Simulation summary

Gd1 La4 O7 (R-3m) by DFT (r2SCAN) → shear modulus μ 38 GPa, elastic modulus (E) 103 GPa
As1 Pd1 Sc1 (F-43m) by DFT (r2SCAN) → E_f -1.1 eV/atom
germanium nitride(0 0 1) (Imma) by DFT (r2SCAN) (remark: may be polar) → surface energy 1.6 J/m²
Sb2 V3 (P21/m), NM calculation by r2SCAN+rVV10 → E_f -0.1 eV/atom
Ba2ThGeO6 (Fm-3m), (100) surface by DFT (r2SCAN) → surface energy 1.0 J/m²
O5 Si1 Sn2 Zn1 (P1) by r2SCAN+rVV10 → D_calc 4.99 g/cm^3, energy above the lowest-energy combination of other phases 67 meV atom⁻¹, E_coh per atom 5.06 eV/atom
La1 O5 Sc1 Sr2 (P21) by DFT (r2SCAN) → E_f -3.4 eV/atom
Ir2 Ni1 O5 (Pnma) by r2SCAN+U → atomic volume 11 Å³ per atom
Ag1 Mg3 Sb3 (P-6m2) by r2SCAN+rVV10 → D_calc 5.42 g/cm^3, energy above the lowest-energy combination of other phases 209 meV atom⁻¹, E_coh per atom 2.57 eV/atom, DOS(E_F) 0.23 per eV per atom
NiAl3O6 (R3) by r2SCAN+U → D_calc 4.52 g/cm^3, energy above the lowest-energy combination of other phases 66 meV atom⁻¹
Ca1 Na1 O4 V1 (Cmcm) by the RPA on formation and cohesion (on r2SCAN's orbitals) → RPA energy of formation ΔE_f -2.76 eV/atom
Mn1 Pd2 Zn3 (Pmmm) by DFT (r2SCAN) → largest local moment 3.78 μB, net magnetization 0.52 T, spin polarization ratio at the Fermi energy (absolute value) 28 %
Mn8 Nb3 Sc2 V2 (I-4) by DFT (r2SCAN) → atomic volume 15 Å³ per atom
Ag1 Ni1 P1 S4 (Pna21) by r2SCAN+rVV10 → D_calc 3.97 g/cm^3, E_coh per atom 3.72 eV/atom
Al2 La1 Pt5 (I4/mmm) by DFT (r2SCAN) → D_calc 14.58 g/cm^3, energy above the lowest-energy combination of other phases 56 meV atom⁻¹, E_coh per atom 5.99 eV/atom, DOS(E_F) 0.27 per eV per atom
SrInGaO4 (P-1) by DFT (r2SCAN) → D_calc 5.69 g/cm^3, E_coh per atom 4.91 eV/atom
AuGeN (P21/m) by DFT (r2SCAN) → D_calc 10.46 g/cm^3, energy above the lowest-energy combination of other phases 63 meV atom⁻¹, E_coh per atom 4.06 eV/atom, DOS(E_F) 0.12 per eV per atom
Co2 Fe1 Si1(2 1 0) (Fm-3m) by DFT (r2SCAN) → work function 4.5 eV
wurtzite silicon carbide by r2SCAN+rVV10 → shear modulus μ 201 GPa, elastic modulus (E) 467 GPa; vs observed: SiC (alpha, P63mc): Young's modulus 483 GPa (single crystal, whisker, along its axis); SiC (phase not stated): shear modulus 168 GPa (298 K)
Sn (I4/mmm), no spin by r2SCAN+rVV10 → atomic volume 30 Å³ per atom; vs observed: Sn (I41/amd): volume 27.06 Å³/atom (298 K, diffraction)
La2 Ni2 O12 Pb1 Ru2 Sr1 (P-1) by DFT (r2SCAN) → D_calc 7.41 g/cm^3, E_coh per atom 5.52 eV/atom
InAlSn3N4 (P3m1) by r2SCAN+rVV10 → E_f -0.3 eV/atom
ZrMn2CoIr4Ga2 (P4/mmm) by DFT (r2SCAN) → B_0 218 GPa
CaVN2 (R-3m) by DFT-PBEsol (remark: the magnetic order is undecided) → net magnetization 0.0 μB/atom